Simulation summary

zinc-blende AgBr / r2SCAN / theoretical minimum direct band gap 1.490 eV; vs lab value: AgBr (phase not stated): smallest direct gap = 4.44 eV (4.2 K, exciton peak plus binding energy, optical absorption)
rhombohedral ordered In0.25Ga0.75P (R3m), +2.4% [1-100] uniaxial strain / GW (G0W0 from PBE) / theoretical minimum direct band gap 1.495 eV
monoclinic Sc2RbCsSe4 (C2/m), -1.5% [001] uniaxial strain / LDA / theoretical minimum direct band gap 1.305 eV
tetragonal ScYN2 (P4/mmm) / PBE (remark: doubtful: the gap is so narrow that the bands may be crossed or inverted) / theoretical minimum direct band gap 0.019 eV
rhombohedral ordered In0.5Ga0.5N (R3m) / revPBE+D3 / theoretical minimum direct band gap 0.237 eV; vs lab value: In0.5Ga0.5N (alloy, wurtzite, P63mc): band gap = 1.75 eV (film, 295 K, optical absorption)
trigonal ordered Ga0.5Al0.5N (P3m1), (0001) biaxial strain, ε = +2.4% / HSE06@PBE / theoretical minimum direct band gap 3.407 eV
tetragonal GaInO3 (I4/mcm), pressure: 2.5 GPa / HSE06@PBE / theoretical minimum direct band gap 1.859 eV; vs lab value: GaInO3 (β-Ga2O3 type, C2/m) at ambient pressure: band gap = 3.3 eV (approximate)
rutile TiO2 (P42/mnm) / r2SCAN / theoretical minimum direct band gap 2.211 eV; vs lab value: smallest direct gap = 3.2 eV (rutile)
CsAu3Se2 (P-3m1), -2.25% biaxial strain in the (10-10) plane, other dimensions held / GW (G0W0 from PBE) / theoretical minimum direct band gap 2.050 eV
rhombohedral TiBaO3, (0001) biaxial strain, ε = +4.5% / GW (G0W0 from LDA) / theoretical minimum direct band gap 4.789 eV; vs lab value: unstrained TiBaO3 (P4mm): smallest direct gap = 3.05 eV (298 K, optical absorption)
GaP, -1% [110] uniaxial strain / PBE0@PBE / theoretical minimum direct band gap 3.439 eV; vs lab value: unstrained GaP (zincblende, F-43m): smallest direct gap = 2.78 eV (300 K)
InScO3 (P3m1) / PBEsol / theoretical minimum direct band gap 2.158 eV
monoclinic Ge2SiN4 (Pm), under biaxial strain of +3% in the (001) plane, other dimensions fixed / HSE06@PBE / theoretical minimum direct band gap 3.749 eV
cubic Hf2SrPbO6 (Fm-3m) / LDA+U / theoretical minimum direct band gap 3.250 eV
β-NaS, -1% [0001] uniaxial strain / GW (G0W0 from PBE) / theoretical minimum direct band gap 2.917 eV
ferroelectric orthorhombic HfO2 / HSE06@PBE / theoretical minimum direct band gap 6.520 eV; vs lab value: HfO2 (monoclinic, P21/c): smallest direct gap = 5.61 eV (powder, 300 K, diffuse reflectance)
rhombohedral LiOH (R3m) / HSE03 / theoretical minimum direct band gap 6.446 eV
tetragonal SnPbK2Cl6 (P4/mmm) / r2SCAN / theoretical minimum direct band gap 1.491 eV
51R-SiC (R3m), +1.5% uniaxial strain along [0001] / r2SCAN+rVV10 / theoretical minimum direct band gap 3.471 eV; vs lab value: unstrained SiC (cubic, F-43m): smallest direct gap = 6.0 eV (300 K)
GaSc2AlB2N6 (Cm), -2% uniaxial strain along [100] / PBE / theoretical minimum direct band gap 2.301 eV
AlSb, (001) biaxial strain, ε = +1% / HSE06@PBE / theoretical minimum direct band gap 1.978 eV; vs lab value: unstrained AlSb (F-43m): smallest direct gap = 2.22 eV (300 K, optical)
AlB3N4 (Imm2) / HSE06 / theoretical minimum direct band gap 4.172 eV
orthorhombic SiCO4 (Cmmm), pressure: 4 GPa / SCAN / theoretical minimum direct band gap 2.613 eV
Sn2HfS5Se, two-dimensional structure, under an in-plane biaxial strain of -0.75% / HSE06@PBE / theoretical minimum direct band gap 2.092 eV
monoclinic ZrHf3S6Se2 (Cm), (100) biaxial strain, ε = -2.4% / vdW-DF-C09 (remark: doubtful: the gap is so narrow that the bands may be crossed or inverted) / theoretical minimum direct band gap 0.062 eV
InAl5As6 (P3m1), +3.6% shear strain between [1-100] and [11-20] / HSE06@PBE / theoretical minimum direct band gap 1.677 eV
rhombohedral AuCsF2 (R-3m) / PW91 / theoretical minimum direct band gap 0.434 eV
rhombohedral ordered ZnS0.6Se0.4 (R3m) / rSCAN / theoretical minimum direct band gap 1.919 eV
CsCl-type CsBr (Pm-3m), pressure: 2 GPa / PBEsol+D3 / theoretical minimum direct band gap 4.812 eV; vs lab value: CsBr (CsCl type, Pm-3m) at ambient pressure: band gap = 7.3 eV (mostly low-temperature values)
alpha-BiB3O6 (C2) / WC / theoretical minimum direct band gap 4.333 eV
tetragonal TiAl2PbO6 (P4/mmm), with the lattice vectors of PbAl2HfO6 / LDA / theoretical minimum direct band gap 0.947 eV
rhombohedral HfCdZnGeO6 (R3) / HSE06 / theoretical minimum direct band gap 4.031 eV